DFT results

At the SevenNet-0 (machine-learned potential) level, orthorhombic LaAu (Cmcm) shows a V/N of 28.2 Å³/atom.

At the DFT (PBE) level, monoclinic La2YScO6 (Pm) shows a V/N of 16.8 Å³/atom.

At the DFT (PBEsol) level, monoclinic YSc4Al2N7 (Cm) shows a V/N of 11.0 Å³/atom.

According to MACE-MPA-0 (machine-learned potential), Mg5Al3 (Amm2) has a V/N of 20.2 Å³/atom.

According to r2SCAN+D3(BJ), SnSSe (Cm) has a V/N of 24.7 Å³/atom.

According to SevenNet-0 (machine-learned potential), B1 GdN has a V/N of 15.6 Å³/atom. When it is measured, the volume is 15.62 Å³/atom (diffraction).

According to PBE+D3(BJ), trigonal H2ZnO2 (P-3m1) has a V/N of 8.2 Å³/atom. In experiments on H2ZnO2 (P212121), the volume is 10.69 Å³/atom (diffraction).

At the PET-OMat-S (machine-learned potential) level, rhombohedral RuAl (R-3m) shows a V/N of 13.6 Å³/atom. When RuAl (Pm-3m) is measured, the volume is 13.39 Å³/atom (diffraction).

According to PET-OMat-S (machine-learned potential), CoPdAs (Pnma) has a V/N of 13.8 Å³/atom.

According to DFT (PBE), cubic MgSc3Ag4 (Im-3m) has a V/N of 20.0 Å³/atom.

At the MACE-MPA-0+D3(BJ) (machine-learned potential) level, orthorhombic Be2Mg3O5 (Imm2) shows a V/N of 9.6 Å³/atom.

According to PET-OMat-S (machine-learned potential), wurtzite AlSb (P63mc) has a V/N of 30.2 Å³/atom. In experiments on AlSb (F-43m), the volume is 28.86 Å³/atom (diffraction).

At the DFT (PBEsol) level, rhombohedral Mg2Ga3AlO8 (R-3m) shows a V/N of 10.2 Å³/atom.

According to DFT-LDA, 2H-WTe2 (P6_3/mmc) has a V/N of 23.9 Å³/atom.

At the DFT-LDA level, orthorhombic Rb2PdTe2 (Immm) shows a V/N of 32.7 Å³/atom.

According to MACE-MPA-0 (machine-learned potential), tetragonal Ga4Ta3NbO16 (I-42m) has a V/N of 12.6 Å³/atom.

According to EAM (force field), L10 NiFe (P4/mmm) has a V/N of 11.3 Å³/atom. Experiment gives it a volume of 11.49 Å³/atom (diffraction).

At the PET-OMat-S (machine-learned potential) level, monoclinic ordered Mg0.5Zn0.5Te (Cm) shows a V/N of 32.0 Å³/atom.

According to PBE+D3(BJ), IrTe2 (P-3m1) has a V/N of 23.7 Å³/atom. When IrTe2 (C2) is measured, the volume is 23.77 Å³/atom (100 K, diffraction).

According to MACE-MPA-0 (machine-learned potential), Fe3CoB2 (Fmm2) has a V/N of 8.9 Å³/atom.

According to DFT (PBEsol), Sc2In (P63/mmc) has a V/N of 22.3 Å³/atom.

At the GFN1-xTB (tight binding) level, monoclinic ordered Si0.5Ge0.5 (P2_1) shows a V/N of 21.3 Å³/atom.

According to DFT-LDA, oP10-FeB4 has a V/N of 6.9 Å³/atom. In experiments on FeB4 (Pnnm), the volume is 7.28 Å³/atom (diffraction).

At the DFT-LDA level, cubic ordered GaAs0.75P0.25 (P-43m) shows a V/N of 21.6 Å³/atom.